Relaxed structures from a DFT study of Pd on As's site in As2Se3 (P21/c)

They can include metastable forms and reference structures, such as a clean host or a free molecule. Learned potentials proposed many of the starting structures, and made any amorphous part.

A periodic cell (23 As, 1 Pd and 36 Se atoms, charge +2, net moment 1 μB), relaxed in DD-RSH-CAM:
60
Lattice="0 9.9959 0 0.1042 0 12.0943 12.9675 0 0.0064" pbc="T T T"
As 9.232 3.635 0.057
As 3.722 6.794 0.189
As 7.975 6.805 0.203
As 12.575 6.489 0.439
Se 12.931 8.743 1.089
Se 1.727 1.949 1.245
Se 8.754 8.809 1.214
Se 4.345 8.865 1.184
Se 6.38 2.083 1.442
Se 10.653 2.237 1.452
Se 6.457 6 1.894
Se 2.24 6.033 1.966
Se 10.899 5.856 2.066
As 1.581 8.179 2.825
As 10.3 8.035 2.898
As 5.893 8.116 2.873
As 0.521 2.973 3.114
As 5.062 3.053 3.247
As 9.26 3.071 3.279
Se 12.978 0.839 4.079
Se 8.643 0.911 4.128
Se 4.5 0.945 4.242
Se 0.261 7.111 4.579
Se 4.52 7.118 4.607
Se 8.92 7.057 4.647
Se 2.182 3.731 4.71
Se 6.637 3.799 4.913
Se 10.841 3.644 4.997
As 11.424 1.482 5.816
As 2.855 1.746 5.838
As 7.257 1.712 5.917
As 10.377 8.174 6.249
As 1.619 8.267 6.242
As 5.926 8.27 6.231
Se 11.036 6.075 7.198
Se 2.265 6.171 7.211
Se 6.593 6.234 7.264
Se 4.211 2.953 7.47
Se 12.673 2.582 7.584
Se 8.683 3.031 7.594
Se 8.861 9.05 7.935
Se 0.09 8.937 8.033
Se 4.4 9.031 7.953
As 12.744 6.677 8.763
As 3.809 6.924 8.931
As 8.132 7.001 8.935
Pd 10.732 2.203 9.028
As 2.884 1.928 9.206
As 7.197 2.093 9.298
Se 2.171 4.002 10.19
Se 6.542 4.156 10.284
Se 12.58 1.396 10.366
Se 10.735 4.603 10.37
Se 2.395 7.911 10.645
Se 11.032 7.001 10.729
Se 6.765 8.027 10.659
Se 9.111 1.62 10.767
Se 4.46 1.218 10.879
As 0.501 3.211 11.746
As 5.017 3.253 11.969

A periodic cell (23 As, 1 Pd and 36 Se atoms, net moment 1 μB), relaxed in DD-RSH-CAM:
60
Lattice="0 9.9959 0 0.1042 0 12.0943 12.9675 0 0.0064" pbc="T T T"
As 3.751 6.755 0.14
As 8.112 6.787 0.148
As 12.414 6.781 0.129
Se 0.076 8.845 1.128
Se 4.412 8.79 1.181
Se 8.745 8.832 1.178
Se 1.753 2.012 1.362
Se 6.272 2.002 1.484
Se 10.637 2.099 1.54
Se 6.587 5.947 1.835
Se 2.199 5.977 1.827
Se 10.895 5.98 1.846
As 5.972 8.027 2.846
As 1.627 8.084 2.816
As 10.32 8.079 2.843
As 0.508 3.009 3.182
As 4.923 2.976 3.259
As 9.208 3.043 3.251
Se 8.588 0.917 4.189
Se 12.944 0.907 4.198
Se 4.349 0.884 4.271
Se 0.267 7.051 4.543
Se 4.616 7.001 4.574
Se 8.964 7.045 4.572
Se 2.163 3.747 4.791
Se 6.472 3.769 4.92
Se 10.721 3.732 4.973
As 2.749 1.729 5.901
As 7.159 1.716 5.939
As 11.424 1.667 5.942
As 1.667 8.202 6.174
As 6.004 8.181 6.188
As 10.359 8.209 6.192
Se 2.3 6.153 7.212
Se 10.987 6.171 7.244
Se 6.693 6.167 7.256
Se 4.12 2.901 7.538
Se 12.694 2.807 7.612
Se 8.613 2.929 7.585
Se 0.175 9.044 7.883
Se 4.485 9 7.884
Se 8.815 9.062 7.87
As 3.86 6.909 8.879
As 8.247 6.974 8.909
As 12.546 6.953 8.901
Pd 10.945 2.112 9.156
As 2.718 1.939 9.269
As 7.219 1.944 9.305
Se 2.139 4.039 10.249
Se 6.587 4.01 10.311
Se 10.712 4.338 10.418
Se 2.499 7.943 10.597
Se 6.837 7.964 10.617
Se 11.155 7.98 10.602
Se 9.126 1.327 10.719
Se 12.642 1.308 10.725
Se 4.329 1.172 10.901
As 0.473 3.256 11.847
As 4.988 3.188 11.964
As 9.342 3.343 12.064

A periodic cell (23 As, 1 Pd and 36 Se atoms, charge -1), relaxed in DD-RSH-CAM with forces of up to 0.12 eV/Å left:
60
Lattice="0 9.9959 0 0.1042 0 12.0943 12.9675 0 0.0064" pbc="T T T"
As 3.688 6.741 0.142
As 12.247 6.752 0.082
As 8.11 6.815 0.154
Se 12.937 8.828 1.14
Se 4.337 8.777 1.195
Se 8.693 8.869 1.199
Se 1.865 1.972 1.325
Se 6.321 2.007 1.475
Se 10.715 2.05 1.549
Se 2.125 5.944 1.8
Se 6.565 5.96 1.825
Se 10.761 6 1.841
As 1.515 8.049 2.789
As 5.919 8.027 2.842
As 10.274 8.11 2.858
As 0.602 2.944 3.115
As 9.297 3.018 3.242
As 4.987 2.966 3.269
Se 0.069 0.851 4.144
Se 8.632 0.906 4.2
Se 4.433 0.876 4.29
Se 0.192 7.004 4.542
Se 4.592 6.984 4.583
Se 8.899 7.055 4.572
Se 2.22 3.721 4.755
Se 6.55 3.773 4.92
Se 10.815 3.681 4.964
As 11.525 1.602 5.911
As 2.784 1.717 5.888
As 7.257 1.74 5.971
As 1.597 8.157 6.16
As 5.972 8.164 6.202
As 10.302 8.202 6.191
Se 2.224 6.122 7.23
Se 6.655 6.16 7.291
Se 10.897 6.163 7.257
Se 4.141 2.896 7.525
Se 12.786 2.718 7.569
Se 8.759 2.931 7.598
Se 0.111 9.027 7.859
Se 4.422 8.98 7.873
Se 8.778 9.063 7.88
As 3.792 6.895 8.881
As 8.214 6.982 8.937
As 12.43 6.971 8.923
Pd 11.016 2.017 9.074
As 2.745 1.936 9.264
As 7.348 1.97 9.323
Se 2.148 4.031 10.229
Se 6.666 4.026 10.327
Se 2.44 7.932 10.6
Se 6.803 7.98 10.634
Se 11.074 8.091 10.592
Se 12.706 1.233 10.674
Se 9.243 1.361 10.719
Se 10.966 4.503 10.652
Se 4.398 1.181 10.87
As 0.453 3.192 11.802
As 5.035 3.189 11.952
As 9.496 3.391 12.063

A periodic cell (23 As, 1 Pd and 36 Se atoms, charge -2, net moment 1 μB), relaxed in DD-RSH-CAM:
60
Lattice="0 9.9959 0 0.1042 0 12.0943 12.9675 0 0.0064" pbc="T T T"
As 12.22 6.74 0.101
As 3.683 6.72 0.172
As 8.114 6.834 0.17
Se 4.333 8.776 1.185
Se 12.942 8.843 1.19
Se 8.681 8.923 1.171
Se 2.037 1.947 1.426
Se 6.267 1.962 1.444
Se 10.67 1.987 1.561
Se 2.115 5.926 1.823
Se 6.582 5.972 1.848
Se 10.725 6.041 1.863
As 1.507 8.052 2.816
As 5.922 8.052 2.836
As 10.257 8.174 2.847
As 0.658 2.935 3.115
As 4.84 2.932 3.174
As 9.274 2.967 3.258
Se 0.095 0.868 4.178
Se 4.306 0.868 4.252
Se 8.576 0.894 4.256
Se 0.172 7.016 4.567
Se 4.586 7.011 4.574
Se 8.882 7.112 4.57
Se 2.244 3.777 4.745
Se 6.403 3.778 4.821
Se 10.823 3.707 4.918
As 2.718 1.778 5.917
As 7.057 1.775 5.916
As 11.602 1.709 6.012
As 1.581 8.169 6.18
As 5.953 8.191 6.204
As 10.268 8.261 6.199
Se 2.21 6.127 7.244
Se 10.868 6.21 7.25
Se 6.646 6.171 7.26
Se 4.124 2.921 7.531
Se 12.967 2.933 7.466
Se 8.525 2.955 7.474
Se 4.405 8.977 7.89
Se 0.105 9.053 7.881
Se 8.727 9.075 7.894
As 3.788 6.88 8.891
As 8.187 6.982 8.936
As 12.398 6.992 8.93
Pd 11.31 2.114 9.119
As 2.677 1.946 9.248
As 7.326 1.959 9.3
Se 2.187 4.045 10.257
Se 6.617 3.999 10.324
Se 9.307 1.412 10.601
Se 2.443 7.91 10.621
Se 6.783 7.975 10.643
Se 11.059 8.105 10.614
Se 4.339 1.152 10.839
Se 12.956 1.154 10.806
Se 11.066 4.483 10.755
As 0.601 3.096 11.906
As 4.986 3.149 11.929
As 9.499 3.351 12.054

A periodic cell (23 As, 1 Pd and 36 Se atoms, charge -3), relaxed in DD-RSH-CAM:
60
Lattice="0 9.9959 0 0.1042 0 12.0943 12.9675 0 0.0064" pbc="T T T"
As 12.138 6.701 0.013
As 3.696 6.736 0.125
As 8.075 6.849 0.084
Se 12.965 8.716 1.143
Se 4.32 8.77 1.194
Se 8.641 8.883 1.183
Se 6.282 1.967 1.546
Se 10.859 1.668 1.653
Se 2.067 1.847 1.662
Se 10.627 5.944 1.749
Se 2.151 5.861 1.77
Se 6.55 5.968 1.782
As 1.49 7.934 2.809
As 5.92 8.028 2.829
As 10.227 8.061 2.804
As 9.43 2.873 3.181
As 0.617 2.895 3.282
As 4.87 2.954 3.254
Se 8.632 0.902 4.317
Se 4.281 0.924 4.38
Se 0.079 0.89 4.482
Se 0.139 6.945 4.546
Se 8.822 7.103 4.515
Se 4.571 7.01 4.565
Se 6.486 3.816 4.829
Se 10.874 3.717 4.895
Se 2.188 3.84 4.859
As 7.126 1.831 5.968
As 2.731 1.871 6.048
As 10.266 8.36 6.082
As 11.563 1.806 6.245
As 1.476 8.232 6.169
As 5.932 8.229 6.175
Se 10.648 6.262 7.133
Se 2.176 6.182 7.247
Se 6.641 6.222 7.228
Se 8.517 3.037 7.549
Se 4.149 3.048 7.625
Se 12.848 3.106 7.72
Se 12.908 9.101 7.706
Se 8.722 9.198 7.761
Se 4.391 9.039 7.858
As 3.763 6.937 8.85
As 8.209 7.104 8.846
As 12.137 6.712 8.942
As 2.71 2.001 9.324
As 7.214 2.003 9.323
Pd 11.646 2.801 10.003
Se 10.669 4.99 10.095
Se 6.61 4.043 10.421
Se 2.236 4.028 10.474
Se 2.417 7.925 10.609
Se 6.74 8.013 10.574
Se 11.053 8.167 10.581
Se 8.814 1.072 10.798
Se 0.159 1.036 10.866
Se 4.358 1.16 10.909
As 10.029 2.898 11.816
As 5.01 3.155 12.012
As 0.699 2.935 12.082

A periodic cell (23 As, 1 Pd and 36 Se atoms, charge -2, net moment 1 μB), relaxed in DD-RSH-CAM with forces of up to 0.18 eV/Å left:
60
Lattice="0 9.9959 0 0.1042 0 12.0943 12.9675 0 0.0064" pbc="T T T"
As 3.708 6.742 0.131
As 12.239 6.769 0.077
As 8.083 6.874 0.107
Se 0.051 8.782 1.157
Se 4.325 8.78 1.193
Se 8.653 8.932 1.157
Se 6.243 1.974 1.543
Se 10.809 1.812 1.641
Se 1.975 1.895 1.643
Se 2.163 5.892 1.792
Se 6.561 5.985 1.794
Se 10.712 6.018 1.798
As 1.537 7.962 2.843
As 5.922 8.045 2.832
As 10.221 8.134 2.81
As 9.345 2.917 3.21
As 4.805 2.977 3.225
As 0.562 2.928 3.303
Se 4.251 0.921 4.323
Se 8.565 0.896 4.255
Se 12.972 0.906 4.47
Se 8.864 7.118 4.535
Se 0.158 6.962 4.558
Se 4.57 7.007 4.555
Se 6.406 3.808 4.827
Se 2.162 3.825 4.877
Se 10.774 3.717 4.956
As 7.051 1.8 5.913
As 2.732 1.835 6.02
As 10.284 8.321 6.131
As 11.469 1.782 6.229
As 1.508 8.189 6.193
As 5.927 8.212 6.175
Se 6.638 6.205 7.23
Se 10.734 6.241 7.199
Se 2.213 6.154 7.257
Se 8.46 3.009 7.482
Se 4.161 2.999 7.604
Se 12.749 3.031 7.757
Se 12.964 9.026 7.824
Se 8.696 9.166 7.776
Se 4.393 9.023 7.863
As 12.279 6.824 8.942
As 3.791 6.926 8.876
As 8.184 7.086 8.866
As 7.317 1.94 9.299
As 2.723 1.98 9.302
Pd 11.45 2.692 9.989
Se 10.625 4.942 10.166
Se 2.204 4.02 10.413
Se 6.72 3.963 10.422
Se 9.28 1.185 10.514
Se 2.43 7.932 10.611
Se 6.758 8.037 10.595
Se 11.1 8.15 10.605
Se 0.109 1.036 10.877
Se 4.345 1.151 10.905
As 9.841 3.085 11.878
As 0.663 2.975 12.029
As 5.034 3.152 11.968

A periodic cell (23 As, 1 Pd and 36 Se atoms, charge -1, net moment 2 μB), relaxed in DD-RSH-CAM:
60
Lattice="0 9.9959 0 0.1042 0 12.0943 12.9675 0 0.0064" pbc="T T T"
As 12.381 6.787 0.136
As 3.744 6.729 0.16
As 8.113 6.784 0.153
Se 0.089 8.844 1.155
Se 4.399 8.777 1.181
Se 8.723 8.851 1.164
Se 1.932 2.007 1.447
Se 6.247 1.975 1.463
Se 10.633 2.053 1.536
Se 2.197 5.95 1.849
Se 6.595 5.951 1.852
Se 10.867 6.006 1.862
As 5.966 8.037 2.848
As 1.615 8.064 2.84
As 10.295 8.117 2.84
As 0.594 3.017 3.172
As 4.828 2.963 3.191
As 9.2 3.016 3.229
Se 4.273 0.881 4.235
Se 8.554 0.915 4.202
Se 12.98 0.931 4.189
Se 0.242 7.048 4.566
Se 4.606 7.009 4.574
Se 8.941 7.077 4.571
Se 2.21 3.792 4.796
Se 6.378 3.775 4.851
Se 10.733 3.754 4.909
As 7.043 1.741 5.891
As 2.713 1.765 5.913
As 11.495 1.743 5.964
As 1.639 8.208 6.194
As 5.987 8.185 6.2
As 10.323 8.246 6.2
Se 2.265 6.154 7.233
Se 6.679 6.155 7.239
Se 10.95 6.197 7.238
Se 8.483 2.926 7.484
Se 12.842 2.921 7.493
Se 4.108 2.901 7.551
Se 4.465 8.987 7.902
Se 0.154 9.055 7.906
Se 8.768 9.062 7.883
As 3.845 6.887 8.888
As 8.228 6.957 8.905
As 12.495 6.964 8.916
Pd 11.188 2.16 9.218
As 2.67 1.942 9.268
As 7.226 1.914 9.271
Se 2.16 4.048 10.262
Se 6.577 3.974 10.29
Se 10.877 4.318 10.493
Se 2.494 7.922 10.615
Se 6.819 7.941 10.62
Se 11.142 8.03 10.621
Se 9.146 1.331 10.659
Se 4.293 1.159 10.887
Se 12.84 1.235 10.894
As 0.582 3.196 11.939
As 4.979 3.168 11.942
As 9.392 3.32 12.024

A periodic cell (24 As and 36 Se atoms), relaxed in HSE06:
60
Lattice="0 9.9959 0 0.1042 0 12.0943 12.9675 0 0.0064" pbc="T T T"
As 8.081 6.794 0.147
As 3.751 6.751 0.153
As 12.391 6.779 0.152
Se 0.082 8.809 1.184
Se 4.383 8.796 1.188
Se 8.712 8.834 1.194
Se 1.949 2.035 1.473
Se 6.277 2.038 1.478
Se 10.598 2.064 1.479
Se 2.215 5.938 1.847
Se 10.856 5.973 1.849
Se 6.567 5.962 1.85
As 1.636 8.037 2.851
As 5.955 8.053 2.852
As 10.283 8.074 2.853
As 0.569 3.04 3.195
As 4.885 3.036 3.198
As 9.218 3.069 3.207
Se 4.302 0.939 4.206
Se 12.942 0.949 4.214
Se 8.631 0.969 4.21
Se 0.254 7.041 4.577
Se 4.593 7.038 4.582
Se 8.908 7.071 4.583
Se 2.136 3.797 4.857
Se 6.436 3.815 4.865
Se 10.79 3.825 4.865
As 2.781 1.762 5.907
As 7.104 1.784 5.91
As 11.429 1.786 5.911
As 1.652 8.223 6.187
As 5.973 8.234 6.196
As 10.297 8.257 6.197
Se 2.287 6.183 7.236
Se 6.646 6.203 7.238
Se 10.939 6.218 7.241
Se 4.167 2.95 7.52
Se 8.488 2.981 7.52
Se 12.822 2.971 7.523
Se 4.446 9.039 7.896
Se 0.145 9.063 7.891
Se 8.778 9.082 7.898
As 3.86 6.938 8.895
As 8.194 6.985 8.905
As 12.505 6.972 8.905
As 2.796 1.95 9.25
As 7.117 1.972 9.25
As 11.44 1.972 9.249
Se 2.208 4.047 10.252
Se 6.513 4.061 10.257
Se 10.855 4.068 10.258
Se 2.482 7.939 10.622
Se 6.796 7.977 10.622
Se 11.126 7.984 10.627
Se 4.363 1.191 10.911
Se 8.687 1.222 10.912
Se 12.997 1.199 10.915
As 0.68 3.235 11.951
As 4.996 3.23 11.959
As 9.321 3.259 11.957

A periodic cell (24 As and 36 Se atoms), relaxed in DD-RSH-CAM:
60
Lattice="0 9.9959 0 0.1042 0 12.0943 12.9675 0 0.0064" pbc="T T T"
As 8.077 6.791 0.148
As 3.746 6.749 0.155
As 12.386 6.779 0.153
Se 0.074 8.81 1.188
Se 4.379 8.793 1.191
Se 8.704 8.831 1.196
Se 1.956 2.028 1.469
Se 6.283 2.03 1.476
Se 10.606 2.057 1.48
Se 2.207 5.941 1.849
Se 6.563 5.962 1.852
Se 10.851 5.975 1.851
As 1.628 8.039 2.855
As 5.949 8.05 2.856
As 10.275 8.074 2.858
As 0.582 3.038 3.192
As 4.893 3.033 3.194
As 9.227 3.065 3.204
Se 4.313 0.939 4.208
Se 8.639 0.967 4.212
Se 12.954 0.951 4.216
Se 0.25 7.04 4.581
Se 4.589 7.034 4.586
Se 8.904 7.068 4.587
Se 2.147 3.799 4.851
Se 6.446 3.812 4.859
Se 10.8 3.823 4.858
As 2.789 1.767 5.905
As 7.112 1.785 5.91
As 11.436 1.787 5.91
As 1.648 8.22 6.193
As 5.969 8.228 6.2
As 10.291 8.253 6.202
Se 2.281 6.179 7.239
Se 6.64 6.196 7.241
Se 10.935 6.213 7.244
Se 4.175 2.953 7.518
Se 8.494 2.982 7.518
Se 12.827 2.973 7.521
Se 4.442 9.035 7.899
Se 0.14 9.061 7.894
Se 8.772 9.077 7.901
As 3.853 6.934 8.895
As 8.188 6.979 8.907
As 12.499 6.97 8.906
As 2.806 1.95 9.247
As 7.124 1.969 9.245
As 11.45 1.97 9.247
Se 2.217 4.044 10.252
Se 6.522 4.056 10.258
Se 10.862 4.065 10.257
Se 2.48 7.939 10.624
Se 6.792 7.973 10.624
Se 11.122 7.983 10.628
Se 4.371 1.185 10.906
Se 8.693 1.214 10.906
Se 13.007 1.194 10.91
As 0.687 3.229 11.948
As 5.003 3.222 11.957
As 9.331 3.249 11.954

A periodic cell (23 As, 1 Pd and 36 Se atoms, charge +1, net moment 2 μB), relaxed in HSE06:
60
Lattice="0 9.9959 0 0.1042 0 12.0943 12.9675 0 0.0064" pbc="T T T"
As 9.153 3.413 0.029
As 3.747 6.758 0.144
As 12.425 6.764 0.143
As 8.108 6.801 0.154
Se 0.087 8.832 1.122
Se 4.408 8.792 1.19
Se 8.758 8.835 1.195
Se 1.685 2.018 1.3
Se 6.284 2.006 1.499
Se 10.624 2.136 1.516
Se 6.584 5.938 1.833
Se 2.202 5.959 1.831
Se 10.902 5.956 1.855
As 5.973 8.017 2.847
As 1.641 8.071 2.814
As 10.338 8.058 2.847
As 0.463 2.997 3.174
As 4.969 2.999 3.288
As 9.221 3.037 3.295
Se 8.619 0.884 4.188
Se 12.949 0.863 4.162
Se 4.385 0.888 4.261
Se 0.277 7.034 4.54
Se 4.622 6.987 4.578
Se 8.976 7.013 4.572
Se 2.136 3.728 4.776
Se 6.544 3.748 4.956
Se 10.753 3.668 5.037
As 11.405 1.532 5.902
As 2.786 1.719 5.883
As 7.207 1.666 5.953
As 1.69 8.18 6.164
As 6.008 8.181 6.183
As 10.377 8.171 6.188
Se 2.316 6.137 7.216
Se 6.699 6.179 7.269
Se 10.996 6.15 7.277
Se 4.171 2.904 7.514
Se 12.602 2.687 7.674
Se 8.625 2.961 7.652
Se 0.188 9.021 7.875
Se 4.488 9.004 7.882
Se 8.846 9.07 7.862
As 3.869 6.917 8.885
As 12.565 6.948 8.921
As 8.248 6.999 8.919
Pd 10.683 2.187 9.121
As 2.825 1.903 9.25
As 7.116 1.978 9.316
Se 2.132 3.995 10.212
Se 6.532 4.05 10.321
Se 12.582 1.397 10.414
Se 10.572 4.423 10.453
Se 2.498 7.949 10.6
Se 6.842 7.997 10.628
Se 11.17 7.977 10.617
Se 9.012 1.378 10.768
Se 4.384 1.173 10.928
As 0.448 3.275 11.784
As 4.977 3.211 12.005

A periodic cell (23 As, 1 Pd and 36 Se atoms, charge +1), relaxed in HSE06 with forces of up to 0.16 eV/Å left:
60
Lattice="0 9.9959 0 0.1042 0 12.0943 12.9675 0 0.0064" pbc="T T T"
As 3.778 6.774 0.175
As 8.037 6.795 0.178
As 12.625 6.497 0.402
Se 0.032 8.757 1.056
Se 4.42 8.847 1.156
Se 8.806 8.816 1.164
Se 1.733 1.958 1.338
Se 6.285 2.083 1.456
Se 10.575 2.193 1.494
Se 6.54 5.998 1.889
Se 10.959 5.885 2.043
Se 2.293 6.048 1.96
As 1.632 8.196 2.818
As 5.964 8.116 2.855
As 10.355 8.069 2.86
As 0.461 2.981 3.145
As 4.917 3.025 3.248
As 9.147 3.105 3.246
Se 8.543 0.947 4.126
Se 12.875 0.868 4.114
Se 4.354 0.918 4.238
Se 0.306 7.128 4.567
Se 4.574 7.116 4.577
Se 8.969 7.096 4.606
Se 2.09 3.733 4.77
Se 6.456 3.806 4.925
Se 10.708 3.699 4.953
As 11.365 1.603 5.88
As 2.726 1.718 5.864
As 7.167 1.742 5.917
As 10.416 8.216 6.223
As 1.648 8.283 6.248
As 5.969 8.268 6.212
Se 11.054 6.102 7.15
Se 2.337 6.183 7.176
Se 6.661 6.227 7.226
Se 12.679 2.686 7.547
Se 4.076 2.897 7.511
Se 8.629 2.977 7.572
Se 4.462 9.03 7.946
Se 8.886 9.064 7.914
Se 0.12 8.948 8.035
As 12.75 6.673 8.744
As 3.874 6.908 8.902
As 8.193 6.997 8.903
Pd 10.877 2.114 9.089
As 2.701 1.914 9.25
As 7.189 2.034 9.29
Se 2.102 4.011 10.225
Se 6.52 4.095 10.277
Se 10.826 4.457 10.326
Se 2.46 7.888 10.622
Se 6.816 8.009 10.631
Se 12.542 1.322 10.678
Se 9.109 1.537 10.734
Se 11.089 6.957 10.675
Se 4.341 1.207 10.883
As 0.471 3.206 11.842
As 4.952 3.237 11.947
As 9.353 3.549 12.08

A periodic cell (23 As, 1 Pd and 36 Se atoms, charge +1, net moment 2 μB), relaxed in DD-RSH-CAM with forces of up to 0.10 eV/Å left:
60
Lattice="0 9.9959 0 0.1042 0 12.0943 12.9675 0 0.0064" pbc="T T T"
As 9.161 3.412 0.018
As 3.748 6.76 0.147
As 12.426 6.765 0.145
As 8.105 6.801 0.155
Se 0.087 8.833 1.125
Se 4.406 8.793 1.192
Se 8.755 8.835 1.196
Se 1.694 2.012 1.311
Se 6.284 2.007 1.495
Se 10.623 2.137 1.514
Se 6.582 5.94 1.833
Se 2.202 5.962 1.834
Se 10.904 5.959 1.857
As 5.97 8.018 2.849
As 1.641 8.074 2.817
As 10.334 8.058 2.848
As 0.468 3 3.179
As 4.964 2.999 3.281
As 9.215 3.036 3.29
Se 8.614 0.884 4.187
Se 12.947 0.873 4.176
Se 4.379 0.89 4.259
Se 0.278 7.035 4.542
Se 4.62 6.986 4.579
Se 8.974 7.013 4.573
Se 2.14 3.735 4.776
Se 6.536 3.751 4.947
Se 10.743 3.676 5.029
As 11.402 1.55 5.911
As 2.781 1.723 5.881
As 7.196 1.67 5.948
As 1.69 8.179 6.167
As 6.006 8.178 6.184
As 10.374 8.175 6.187
Se 2.311 6.137 7.221
Se 6.697 6.177 7.269
Se 10.994 6.154 7.276
Se 4.168 2.903 7.514
Se 8.616 2.958 7.638
Se 12.606 2.704 7.669
Se 0.185 9.023 7.874
Se 4.487 9.001 7.883
Se 8.842 9.068 7.861
As 3.866 6.915 8.888
As 12.563 6.95 8.92
As 8.245 6.998 8.919
Pd 10.705 2.17 9.128
As 2.825 1.9 9.25
As 7.131 1.971 9.312
Se 2.126 3.99 10.215
Se 6.539 4.043 10.315
Se 12.601 1.381 10.417
Se 10.583 4.416 10.441
Se 2.498 7.95 10.602
Se 6.842 7.997 10.627
Se 11.171 7.979 10.619
Se 9.023 1.373 10.768
Se 4.383 1.172 10.927
As 0.454 3.259 11.792
As 4.982 3.21 11.999

A periodic cell (23 As, 1 Pd and 36 Se atoms, charge +1), relaxed in DD-RSH-CAM with forces of up to 0.14 eV/Å left:
60
Lattice="0 9.9959 0 0.1042 0 12.0943 12.9675 0 0.0064" pbc="T T T"
As 3.782 6.778 0.186
As 8.037 6.789 0.183
As 12.632 6.494 0.419
Se 0.032 8.757 1.054
Se 8.814 8.807 1.168
Se 4.431 8.853 1.155
Se 1.737 1.947 1.339
Se 6.272 2.07 1.45
Se 10.571 2.18 1.495
Se 6.54 6.003 1.899
Se 2.298 6.052 1.972
Se 10.965 5.888 2.058
As 1.634 8.207 2.814
As 5.968 8.122 2.86
As 10.358 8.071 2.87
As 0.461 2.982 3.134
As 4.895 3.027 3.224
As 9.149 3.092 3.25
Se 8.527 0.945 4.135
Se 12.878 0.873 4.117
Se 4.336 0.926 4.228
Se 0.312 7.142 4.569
Se 4.574 7.128 4.581
Se 8.972 7.096 4.614
Se 2.085 3.747 4.754
Se 6.432 3.814 4.899
Se 10.709 3.703 4.951
As 11.372 1.609 5.885
As 2.722 1.741 5.859
As 7.13 1.757 5.907
As 10.419 8.21 6.237
As 5.972 8.271 6.22
As 1.652 8.293 6.255
Se 11.069 6.094 7.153
Se 2.331 6.187 7.179
Se 6.662 6.225 7.225
Se 12.691 2.696 7.545
Se 4.074 2.923 7.5
Se 8.589 2.985 7.544
Se 8.889 9.055 7.925
Se 0.119 8.948 8.045
Se 4.464 9.027 7.954
As 12.762 6.673 8.744
As 3.874 6.906 8.905
As 8.195 6.984 8.906
Pd 10.906 2.087 9.082
As 2.7 1.931 9.235
As 7.193 2.032 9.284
Se 2.103 4.015 10.229
Se 6.512 4.085 10.274
Se 10.825 4.456 10.337
Se 2.465 7.885 10.628
Se 6.821 8 10.632
Se 12.581 1.315 10.655
Se 9.12 1.53 10.722
Se 11.095 6.957 10.694
Se 4.328 1.2 10.869
As 0.475 3.194 11.844
As 4.942 3.223 11.94
As 9.345 3.533 12.08
